First-principles data

crystal; symmetry; system; theory; remark; result; observed
kesterite SnZnCu2Se4; -; ε_biax = +1% in the (100) plane; PET-OMat-S (machine-learned potential); -; "strain energy per atom 0.878 meV/atom; avg. in-plane stress (+ = tension) 0.605 GPa"; -
monoclinic Al5PtCo; Cm; -; OFR2; -; N(E) within ~0.2 eV of EF 0.383 states/eV per atom; -
PdCuAsO; P4/nmm; -; PBEsol; -; volume per atom 16.2 Å3/atom; -
tetragonal GaRbF4; P4/mmm; -; DD-RSH-CAM; -; theoretical direct gap Eg,dir 12.61 eV; -
NaMgBiO4; I-4; at 20 GPa; HSE06; -; theoretical Eg 2.03 eV; -
tetragonal Mo4Al; I4/m; -; PET-MAD-S 1.6 (machine-learned potential); -; "elastic stiffness constant C44 97.09 GPa; Voigt-Reuss-Hill Poisson ratio ν_VRH 0.275; polycrystalline longitudinal sound velocity 6.080 km/s; transverse sound velocity vt of the polycrystalline aggregate 3.388 km/s; Debye temperature (elastic) 450.6 K"; -
Sr2AsI; R-3m; +1.5% uniaxial strain along [1-100]; HSE06; without LO-TO splitting; highest-frequency Γ mode without LO–TO splitting 152 cm^-1; -
tetragonal InPt2Mg; I4/mmm; -; PET-OMat-S (machine-learned potential); -; volume per atom 16.9 Å3/atom; -
monoclinic Sn2Mg2GeO8; C2; -; AM05; -; theoretical direct gap Eg,dir 2.762 eV; -
GaBiO4; Cmmm; -; HSE06; -; theoretical Eg 1.09 eV; -
tetragonal GaTi2LaC; P4/mmm; -; SCAN+rVV10; -; formation enthalpy -0.29 eV per atom; -
tetragonal Au4Nb; I4/m; uniaxial strain ε = -2.4% along [001]; PET-OMat-S (machine-learned potential); -; volume per atom 17.8 Å3/atom; -
cubic Pd3V; Pm-3m; uniaxial strain ε = +2.25% along [111]; HSE06; "not the ground state; doubtful"; volume per atom 15.1 Å3/atom; unstrained Pd3V (I4/mmm): volume = 14.34 Å³/atom (diffraction)
monoclinic BeMg3H4F4; C2; -; r2SCAN+D3(BJ)-ATM; doubtful; hole conductivity effective mass (directional harmonic mean) 3.057 mₑ; -
tetragonal TiZrAs; I4/mmm; at 15 GPa; LDA; -; theoretical Eg 0.00 eV; -
FeN2; Pnnm; -; r2SCAN; doubtful: it relaxed to a cell whose proportions differ from the given one's by over 8%; theoretical Eg 0.00 eV; -